[optB86b-vdW] triclinic Bi3S2Sb3Te7 (P1), 2D form, 1L: electron effective mass = 0.15 electron masses
[r2SCAN] monoclinic Hf2Si4Ta3 (P21/c), neutral Si vacancy (next to 3 Hf, 1 Si and 5 Ta), supercell of 36 atoms: density of states within about 0.4 eV of the Fermi level = 0.282 states/eV per atom
[LDA] tetragonal ordered Sn0.1Ge0.9 (I-4m2), Bi atom occupying a Sn lattice site, 1 in every 5 substituted: substitution energy = 1.06 eV
[LDA] stishovite (silica) (P42/mnm), (100) surface, thickness t = 10.5 Å: computed band gap = 4.70 eV; vs experimental value: bulk SiO2 (P42/mnm): optical gap = 8.75 eV (single crystal, 290 K, optical absorption threshold)
[HSE06] monoclinic BrO2SrTl (P21/m): computed band gap = 3.24 eV
[HSE06] AuBi2Sr, (100) thin film, ~7 Å thick, indexed on the ordered crystal's axes, outermost Sr replaced by Ba: computed band gap = 0.00 eV
[MS0] trigonal InSb4Te7 (P-3m1), neutral B at an interstitial site, 36-atom supercell, referenced to the pure elements (remark: doubtful: it includes the strain energy of another functional's geometry): formation energy = 1.84 eV
[rVV10] monoclinic MnPt2Se6 (C2/m), 2D form, 2L: electron affinity = 4.99 eV
[PET-MAD-S 1.6 (machine-learned potential)] Ba2MgB2S6 (C2/m) (remark: without LO-TO splitting): highest zone-center phonon = 840 cm⁻¹
[HSE06] cubic CaO6PtRa2 (Fm-3m), Cl atom occupying an O lattice site, 1 in every 24 substituted (remark: doubtful: the cell isn't fully relaxed): substitution energy = -0.85 eV
[HSE12] orthorhombic zinc orthovanadate (Zn3V2O8) (Cmce), Ag atom occupying a Zn lattice site (site 2 of 2), 1 in every 6 substituted: computed widest gap near the Fermi level = 2.477 eV, computed gap between filled and empty levels = 2.477 eV, net spin moment of the cell = 1 μB, largest spin moment on one atom = 0.573 μB; vs experimental value: undoped Zn3V2O8 (Cmce): band gap = 2.96 eV (powder, UV-vis absorption edge with integrating sphere)
[r2SCAN] monoclinic NiPd (C2/m): magnetic moment = 0.57 μB per atom